First-principles data

When Li4SnSiP4 (space group Amm2) (at 3 GPa) is calculated with SCAN, the near-Fermi-level density of states (DOS, window half-width ≈ 0.2 eV) is 0.177 states/eV per atom.

We ran PBEsol on Pb2ZrNbO6 (space group R3m) and found that its near-Fermi-level density of states (DOS, window half-width ≈ 0.2 eV) is 0.377 states/eV per atom and its energy relative to the Fm-3m phase is -5.15 meV per atom.

When LaAl<sub>2</sub>Ge<sub>2</sub> (space group P-3m1) (+1.5% biaxial strain in the (0001) plane, other dimensions held) is calculated with PBE, the near-Fermi-level density of states (DOS, window half-width ≈ 0.2 eV) is 0.363 states/eV per atom, the energy relative to the unstrained structure is 4.462 meV per atom and the ⟨σ<sub>∥</sub>⟩ (tension positive) is 1.986 GPa.

When bcc Co is calculated with WC, the near-Fermi-level density of states (DOS, window half-width ≈ 0.2 eV) is 1.502 states/eV per atom, the average Fermi velocity is 3.198 10⁵ m/s, the spin polarization near E<sub>F</sub> is -79.81 % and the maximum atom-resolved spin moment is 1.786 Bohr magnetons. When Co (Im-3m) is measured, the ordered moment is 1.7 μB (film, for Co).

When a sheet of VSe<sub>2</sub> is calculated with r2SCAN (remark: doubtful), the near-Fermi-level density of states (DOS, window half-width ≈ 0.2 eV) is 0.435 states/eV per atom, the spin polarization near E<sub>F</sub> is 82.12 % and the maximum atom-resolved spin moment is 1.257 Bohr magnetons.

We ran PBEsol on CuZnAs (space group F-43m) and found that its near-Fermi-level density of states (DOS, window half-width ≈ 0.2 eV) is 0.117 states/eV per atom, its VRH shear modulus G is 15.22 GPa, its Young's modulus E in the Hill approximation is 43.25 GPa, its single-crystal elastic constant C11 is 100.2 GPa, its single-crystal elastic constant C12 is 86.83 GPa and its single-crystal elastic constant C44 is 26.15 GPa.

We ran WC on IrPt (space group R-3m) (+3% biaxial strain in the (10-10) plane, other dimensions held) and found that its near-Fermi-level density of states (DOS, window half-width ≈ 0.2 eV) is 1.521 states/eV per atom and its average Fermi velocity is 4.305 10⁵ m/s.

We ran PW91 on ScVSi2 (space group Pmma) (at 7.5 GPa) and found that its near-Fermi-level density of states (DOS, window half-width ≈ 0.2 eV) is 0.880 states/eV per atom.

When HfVN<sub>2</sub> (space group P4/mmm) (-2.4% uniaxial strain along [100]) is calculated with PBE (remark: not the ground state), the near-Fermi-level density of states (DOS, window half-width ≈ 0.2 eV) is 0.697 states/eV per atom, the average Fermi velocity is 3.687 10⁵ m/s, the spin polarization near E<sub>F</sub> is 48.52 %, the maximum atom-resolved spin moment is 1.287 Bohr magnetons and the uniaxial stress (tension positive) is -9.027 GPa.

We ran MS2 on Si3C (space group P21/m) (on the lattice of Ge3C) and found that its near-Fermi-level density of states (DOS, window half-width ≈ 0.2 eV) is 0.137 states/eV per atom.

When RuNiAl<sub>2</sub> (space group P4/mmm) (-1.5% uniaxial strain along [100], other dimensions held) is calculated with revPBE, the near-Fermi-level density of states (DOS, window half-width ≈ 0.2 eV) is 0.345 states/eV per atom and the average Fermi velocity is 5.360 10⁵ m/s.

When a sheet of ZrSnSe<sub>4</sub> (+1% uniaxial strain along a shortest lattice vector) is calculated with PBE, the near-Fermi-level density of states (DOS, window half-width ≈ 0.2 eV) is 0.200 states/eV per atom.

When cubic perovskite KBiO3 (space group Pm-3m) is calculated with LAK, the near-Fermi-level density of states (DOS, window half-width ≈ 0.2 eV) is 0.330 states/eV per atom.

When hcp Cr (space group P6<sub>3</sub>/mmc) is calculated with PBE, the near-Fermi-level density of states (DOS, window half-width ≈ 0.2 eV) is 1.579 states/eV per atom and the average Fermi velocity is 3.125 10⁵ m/s.

When Ru<sub>4</sub>Mo<sub>3</sub> (space group R-3m) is calculated with PBE, the near-Fermi-level density of states (DOS, window half-width ≈ 0.2 eV) is 1.205 states/eV per atom.

We ran PBE on Bi<sub>2</sub>RuFeO<sub>6</sub> (space group R3) (+2% biaxial strain in the (0001) plane, other dimensions held) (remark: doubtful: the average over energy may be far from the value at the Fermi level itself, and can even change the other way) and found that its near-Fermi-level density of states (DOS, window half-width ≈ 0.2 eV) is 0.664 states/eV per atom.

When Nb<sub>2</sub>CSi (space group Pmc2<sub>1</sub>) is calculated with RPBE, the near-Fermi-level density of states (DOS, window half-width ≈ 0.2 eV) is 0.384 states/eV per atom.

When Sr2RuPbO6 (space group P4/mmm) is calculated with PBEsol, the near-Fermi-level density of states (DOS, window half-width ≈ 0.2 eV) is 0.304 states/eV per atom, the spin polarization near E<sub>F</sub> is -73.50 % and the maximum atom-resolved spin moment is 1.661 Bohr magnetons.

We ran rev-vdW-DF2 on La<sub>2</sub>PtAlSn<sub>2</sub> (space group Imm2) (+1.6% biaxial strain in the (001) plane) and found that its near-Fermi-level density of states (DOS, window half-width ≈ 0.2 eV) is 0.686 states/eV per atom, its energy relative to the unstrained structure is 4.475 meV per atom and its ⟨σ<sub>∥</sub>⟩ (tension positive) is 1.621 GPa.

We ran r2SCAN on AgCu<sub>4</sub>CoSn<sub>2</sub> (space group R3m) and found that its near-Fermi-level density of states (DOS, window half-width ≈ 0.2 eV) is 0.446 states/eV per atom.

When Pt<sub>5</sub>NiGe<sub>3</sub>Si (space group Amm2) is calculated with r2SCAN, the near-Fermi-level density of states (DOS, window half-width ≈ 0.2 eV) is 0.386 states/eV per atom.

When Ag<sub>4</sub>Cu<sub>3</sub>Al<sub>3</sub> (space group Amm2) (at 10 GPa) is calculated with rev-vdW-DF2, the near-Fermi-level density of states (DOS, window half-width ≈ 0.2 eV) is 0.252 states/eV per atom.

We ran PBEsol on CuPTe2 (space group R3m, #160) (at 4 GPa) and found that its near-Fermi-level density of states (DOS, window half-width ≈ 0.2 eV) is 0.562 states/eV per atom and its average Fermi velocity is 6.618 10⁵ m/s.

We ran revPBE on PdCd<sub>2</sub>Zn (space group Pmm2) and found that its near-Fermi-level density of states (DOS, window half-width ≈ 0.2 eV) is 0.338 states/eV per atom and its average Fermi velocity is 9.219 10⁵ m/s.

When Hf<sub>4</sub>CN<sub>3</sub> (space group Cmmm) (+1% biaxial strain in the (001) plane) is calculated with LDA, the near-Fermi-level density of states (DOS, window half-width ≈ 0.2 eV) is 0.276 states/eV per atom.

We ran r2SCAN on AgAu<sub>4</sub>Pd (space group P-6m2) (remark: doubtful) and found that its near-Fermi-level density of states (DOS, window half-width ≈ 0.2 eV) is 0.309 states/eV per atom.

When TaVCo<sub>6</sub> (space group P-6m2) is calculated with rSCAN, the near-Fermi-level density of states (DOS, window half-width ≈ 0.2 eV) is 0.784 states/eV per atom.

When Ti<sub>3</sub>Nb<sub>3</sub>C<sub>4</sub> (space group P-3m1) (at 5 GPa) is calculated with PBE, the near-Fermi-level density of states (DOS, window half-width ≈ 0.2 eV) is 0.417 states/eV per atom.

When Rb<sub>4</sub>CuSbBr<sub>3</sub> (space group P-6m2) is calculated with PBE, the near-Fermi-level density of states (DOS, window half-width ≈ 0.2 eV) is 0.292 states/eV per atom.

We ran PBE+D3(BJ) on 1T-TiSe<sub>2</sub> (space group P-3m1) (+1% biaxial strain in the (0001) plane) and found that its near-Fermi-level density of states (DOS, window half-width ≈ 0.2 eV) is 0.307 states/eV per atom, its average Fermi velocity is 3.972 10⁵ m/s, its energy relative to the unstrained structure is 1.412 meV per atom and its ⟨σ<sub>∥</sub>⟩ (tension positive) is 1.305 GPa.

We ran r2SCAN on L12 Pd<sub>3</sub>Fe (space group Pm-3m) and found that its near-Fermi-level density of states (DOS, window half-width ≈ 0.2 eV) is 0.608 states/eV per atom, its average Fermi velocity is 3.939 10⁵ m/s, its spin polarization near E<sub>F</sub> is -48.35 % and its maximum atom-resolved spin moment is 3.480 Bohr magnetons. In the lab, it shows an ordered moment of 2.86 μB (Cu3Au type, for Fe).

We ran vdW-DF-C09 on TaVS5 (space group I4mm) (at 4 GPa) (remark: doubtful: it relaxed to a cell whose proportions differ from the given one's by over 8%) and found that its near-Fermi-level density of states (DOS, window half-width ≈ 0.2 eV) is 0.522 states/eV per atom.